Compound & Space group & Case & Method & Heat of formation [eV atom⁻¹] & measured \\
\hline
InAu$_2$Nd & Cmcm, orthorhombic & without spin polarization & GGA-PBE & -0.6 & - \\
Cs2NaGaF6 & P-3m1 & - & r²SCAN & -3.0 & - \\
ZnC2O4 & P21/c & - & r²SCAN & -1.3 & formation enthalpy -984.7 kJ/mol (powder) \\
PbCl2-type BaI$_2$ & - & - & GGA-PBE & -1.8 & formation enthalpy -602 kJ/mol (298 K) \\
Zr$_2$Cs$_3$Cl$_9$ & R$\bar{3}$, rhombohedral & - & r²SCAN+rVV10 & -2.3 & - \\
Zr$_3$GeO$_8$ & I$\bar{4}$2m, tetragonal & - & GGA-PBE & -3.0 & - \\
CaCoN & P42/mmc & - & GGA-PBEsol & -0.7 & - \\
ordered In$_{0.25}$Al$_{0.75}$As & I$\bar{4}$2m, tetragonal & - & r²SCAN & -0.6 & - \\
CuMnVO4 & Cmcm & - & r²SCAN+rVV10 & -2.0 & - \\
BeNdSi & P6$_3$/mmc, hexagonal & - & GGA-PBE & -0.6 & - \\
W$_2$LuRbO$_8$ & I$\bar{4}$, tetragonal & - & HSE & -2.4 & - \\
CaBi2Al2O7 & R32 & - & r²SCAN & -2.4 & - \\
BiCs & P3$_1$21, trigonal & - & GGA-PBE & -0.3 & - \\
HgCsOBr & Pnma, orthorhombic & - & r²SCAN+rVV10 & -1.2 & - \\
VAgCl$_6$ & P4$_2$/m, tetragonal & - & r²SCAN+rVV10 & -1.1 & - \\
Ni$_3$WP$_2$ & P2$_1$/m, monoclinic & - & r²SCAN & -0.4 & - \\